Calculated properties

When unstrained V3Ge (Pm-3n) is measured, the volume is 13.55 Å³/atom (diffraction). Calculations on A15 V3Ge in Pm-3n (-1.2% uniaxial strain along [110]) with SevenNet-0 (machine-learned potential) yield a volume of 13 Å³/atom.
Calculations on the cadmium zinc selenide Cd2Zn3Se5 in I-4m2 with PBEsol yield a volume of 25 Å³/atom.
With r2SCAN, we obtain for the Cr-Fe-Pd compound CrFe2Pd2 in I4/mmm (1.5 GPa) (remark: doubtful) a lattice constant a of 2.703 Å, a lattice constant c of 18.56 Å, a density of 9.221 g/cm³, a mean distance to the nearest neighbour of 2.625 Å, a shortest distance from Cr to its first shell of neighbours of 2.620 Å and a longest distance from Cr to its first shell of neighbours of 2.703 Å.
Calculations on AgTeS in P1 with HSE06 yield a computed band gap of 1.0 eV.
In experiments on GaAl2N3 (alloy, P63mc), the band gap is 4.87 eV (film, optical transmittance and reflectance). Calculations on the gallium aluminum nitride GaAl2N3 in P4/nmm (+2.4% equibiaxial strain in (110), other strain components zero) with HSE06 yield a computed band gap of 3.1 eV.
Calculations on the Ti-Hf compound TiHf4 in R-3m with MACE-MPA-0 (machine-learned potential) yield a volume of 22 Å³/atom.
With rSCAN, we obtain for the beryllium mercury cadmium selenide BeHgCdSe3 in Imm2 (remark: doubtful: it includes the strain energy of another functional's geometry) a formation energy of -0.6 eV/atom.
With HSE06, we obtain for the iridium palladium oxide IrPdO4 in Cmmm a lowest optical phonon at the zone centre (negative if imaginary) of 83.33 cm⁻¹.